First-principles data

revPBE predicts that orthorhombic lanthanum nickel carbide in Amm2, orthorhombic has a longitudinal velocity of sound of 5.89 km s⁻¹, a shear sound velocity of 3.38 km s⁻¹ and a T$_{Debye}$ of 457 K. As measured, LaNiC2 (Amm2) has a Debye temperature of 450 K (orthorhombic Amm2, ceramic, calorimetric, specific heat). vdW-DF-cx predicts that zircon-type neodymium vanadate has an enthalpy of formation of -3.09 eV atom⁻¹. vdW-DF-cx gives trigonal manganese(II) iodide in P-3m1, trigonal an enthalpy of formation of -0.41 eV atom⁻¹. Experiment gives MnI2 (P-3m1) a formation enthalpy of -59.3 kcal/mol (298 K). PBE0 gives monoclinic zinc diarsenide in P2$_1$/c, monoclinic a calculated min. direct gap of 1.52 eV. In experiments on it, the band gap is 1.05 eV (monoclinic, exciton optical spectroscopy). r2SCAN predicts that tetragonal barium copper sulfur fluoride in P4/nmm, tetragonal has a calculated bandgap energy of 1.85 eV. Measurements on it find a band gap of 3.2 eV (optical measurement). B3LYP predicts that orthorhombic CsLu$_7$S$_{11}$ (cesium lutetium sulfide) in Cmce, orthorhombic has a V/N of 26.6 Å³/atom. In experiments on it, the volume is 25.13 Å³/atom (293 K, diffraction). AM05 predicts that orthorhombic palladium iodate in Pbca, orthorhombic has a V/N of 16.4 Å³/atom. As measured, it has a volume of 14.76 Å³/atom (293 K, diffraction). r²SCAN+D4 gives zincblende indium phosphide an incompressibility of 70 GPa. As measured, InP (F-43m) has a bulk modulus of 72.5 GPa. r²SCAN+D3 predicts that KEuPSe4 in P21/m has a net magnetic moment μ of 1.00 μB per atom. r²SCAN0 gives rocksalt lanthanum antimonide in Fm-3m, cubic a cell parameter a of 6.553 Å. Experiment gives it a = 6.49 Å (rock salt). B3LYP predicts that W5B21 in P63/m (remark: perhaps far from converged in the k-mesh) has a G$_{iso}$ of 248 GPa, a polycrystalline elastic modulus E of 575 GPa and a Poisson's ratio (polycrystalline average) of 0.162. revPBE+D3 predicts that tetragonal ytterbium phosphate in I4$_1$/amd, tetragonal has a V/N of 11.9 Å³/atom. In the lab, it shows a volume of 11.52 Å³/atom (diffraction). r²SCAN+D4 predicts that tetragonal magnesium fluoride has a calculated min. direct gap of 8.12 eV. Measurements on it find a band gap of 12.2 eV. LAK predicts that hcp dysprosium (remark: 4f moments left out) has a m$_{spin}$(Dy) of 0.39 Bohr magnetons. When Dy (P63/mmc) is measured, the ordered moment is 9.5 μB (for Dy, same in ferromagnetic and helical states, neutron diffraction). PBE+D3 gives KGaSnSe4 in I222 a calculated bandgap energy of 1.52 eV. In experiments on KGaSnSe4 (γ, cubic, Pa-3), the band gap is 2.1 eV. HSE06 predicts that wolframite-type magnesium molybdate has a cell parameter a of 4.691 Å, a length of lattice vector b of 5.700 Å, a length of lattice vector c of 4.871 Å and a β of 90.15 degrees. AM05 gives Ti2AlN in P63/mmc a longitudinal velocity of sound of 8.71 km s⁻¹, a shear sound velocity of 5.35 km s⁻¹ and a T$_{Debye}$ of 750 K. As measured, it has a longitudinal speed of sound of 8.553 km/s (polycrystal, resonant ultrasound spectroscopy), a transverse speed of sound of 5.328 km/s (polycrystal, resonant ultrasound spectroscopy) and a Debye temperature of 761 K (211 MAX phase, calorimetric). r2SCAN predicts that HgCl in I4/mmm has a calculated bandgap energy of 2.81 eV. In experiments on it, the band gap is 3.5 eV. HSEsol gives Zn2MoO4(SeO3) in P21 a calculated bandgap energy of 5.37 eV. HSE06 predicts that tetragonal ZrAu$_2$ intermetallic in I4/mmm, tetragonal has an enthalpy of formation of -0.60 eV atom⁻¹. LAK gives cubic cobalt(II,III) oxide a calculated min. direct gap of 1.50 eV. r2SCAN gives sillenite Bi$_{12}$GeO$_{20}$ an atomization energy per atom of 4.00 eV atom⁻¹. r2SCAN predicts that ilmenite cobalt titanate has a m$_{spin}$(Co) of 2.53 Bohr magnetons. In the lab, it shows an ordered moment of 3.08 μB (for Co, at 1.5 K, by neutron diffraction, on a powder). r²SCAN+rVV10 gives orthorhombic osmium diboride an enthalpy of formation of -0.23 eV atom⁻¹. rVV10 gives Yb2Ni12P7 in P-6 a m$_{spin}$(Ni) of 0.00 Bohr magnetons. rVV10 predicts that tetragonal Nb$_5$Ge$_3$ has a net magnetic moment μ of 0.00 μB per atom. HSE06 gives monoclinic PbCu$_2$O$_2$ (lead copper oxide) in C2/c, monoclinic a calculated bandgap energy of 1.83 eV. In experiments on it, the band gap is 1.7 eV (powder, optical measurement). PBEsol predicts that skutterudite CoAs3 in Im-3 has a G$_{iso}$ of 91.7 GPa, a polycrystalline elastic modulus E of 223 GPa, a Poisson's ratio (polycrystalline average) of 0.215, a C$_{11}$ of 272 GPa, a C$_{12}$ of 58.9 GPa and a C$_{13}$ of 58.9 GPa. r²SCAN+rVV10, harmonic gives rhombohedral tetracesium lead hexabromide (remark: without LO-TO splitting) a top zone-centre optical mode of 126 cm-1. Measurements on Cs4PbBr6 (R-3c) find a highest zone-centre phonon of 126 cm⁻¹ (film, Raman spectroscopy). PBEsol predicts that cubic europium hexaboride in Pm-3m, cubic has an incompressibility of 159 GPa. When EuB6 (Pm-3m) is measured, the bulk modulus is 167 GPa (single crystal, 200 K, ultrasonic). revPBE+D3 predicts that awaruite (FeNi$_3$) has a C$_{33}$ of 308 GPa, a C$_{44}$ of 155 GPa and a C$_{66}$ of 155 GPa. In experiments on FeNi3 (Pm-3m), the C44 is 124 GPa (298 K). LAK gives cubic thorium dioxide a cell parameter a of 5.655 Å. Experiment gives it a = 5.59 Å (cubic).